- copper diselenide (No. 12): r2SCAN meta-GGA formation energy -0.12 eV atom⁻¹ [experimental value: CuSe2 (Pnnm): formation enthalpy -43.1 kJ/mol (at 298 K, by calorimetry)]
- Pd2AuGa (No. 123): r2SCAN meta-GGA formation energy -0.43 eV atom⁻¹
- C14H8Fe2N2O8Se2 (No. 4): r2SCAN+rVV10 formation energy -0.32 eV atom⁻¹
- C4H9Cl3Sn (No. 11): r2SCAN+rVV10 formation energy -0.41 eV atom⁻¹
- cobalt monoboride (No. 63): r2SCAN meta-GGA formation energy -0.27 eV atom⁻¹
- TaTcRuSi (No. 216): r2SCAN meta-GGA formation energy -0.66 eV atom⁻¹
- scheelite-type NH4ReO4 (No. 88): r2SCAN+rVV10 formation energy -1.19 eV atom⁻¹ [experimental value: formation enthalpy -945.6 kJ/mol (298 K)]
- SrAuAs (P-6m2): r2SCAN+rVV10 formation energy -1.04 eV atom⁻¹
- GaAl2CrS6 (No. 15): r2SCAN meta-GGA formation energy -1.02 eV atom⁻¹
- Sc4SbTe2Se (P2/m): r2SCAN meta-GGA formation energy -1.38 eV atom⁻¹
- Nb2PtZn3 (No. 194): r2SCAN meta-GGA formation energy -0.37 eV atom⁻¹
- NiRh4Ge2 (No. 166): r2SCAN meta-GGA formation energy -0.40 eV atom⁻¹
- Au3InSn (Pmmn): r2SCAN meta-GGA formation energy -0.14 eV atom⁻¹
- ZrTiPd (No. 38): r2SCAN meta-GGA formation energy -0.42 eV atom⁻¹
- Sr2Pd5As2 (No. 123): r2SCAN meta-GGA formation energy -0.71 eV atom⁻¹
- CaIn2Ga2 (I4/mmm): r2SCAN meta-GGA formation energy -0.35 eV atom⁻¹
- Ca3Pt2Zn (Pnma): r2SCAN meta-GGA formation energy -0.81 eV atom⁻¹
- ScMgPdAl (No. 216): r2SCAN meta-GGA formation energy -0.59 eV atom⁻¹
- AgBiOS (No. 54): r2SCAN meta-GGA formation energy -0.72 eV atom⁻¹
- Y5Si2As2 (No. 64): r2SCAN meta-GGA formation energy -1.22 eV atom⁻¹
- Ti2MnRh9 (No. 123): r2SCAN meta-GGA formation energy -0.52 eV atom⁻¹
- Na2Ca3Si3O10 (No. 15): r2SCAN meta-GGA formation energy -3.07 eV atom⁻¹
- Fr2KNbTe4 (No. 121): r2SCAN+rVV10 formation energy -0.94 eV atom⁻¹
- VAgGa (No. 11): r2SCAN meta-GGA formation energy -0.13 eV atom⁻¹
- V6ReOs (No. 123): r2SCAN meta-GGA formation energy -0.37 eV atom⁻¹
- C6H12N10O3 (No. 2): r2SCAN+rVV10 formation energy -0.32 eV atom⁻¹
- C2H6KO6P (No. 14): r2SCAN+rVV10 formation energy -1.30 eV atom⁻¹
- Y2Cu3Zn4 (No. 69): r2SCAN meta-GGA formation energy -0.27 eV atom⁻¹
- PdPtCu2 (No. 65): r2SCAN meta-GGA formation energy -0.14 eV atom⁻¹
- MoRh2Pt (No. 38): r2SCAN meta-GGA formation energy -0.26 eV atom⁻¹
- Sc2CuGe2 (No. 12): r2SCAN meta-GGA formation energy -0.73 eV atom⁻¹
- MgPa2S5 (Pbam): r2SCAN meta-GGA formation energy -1.81 eV atom⁻¹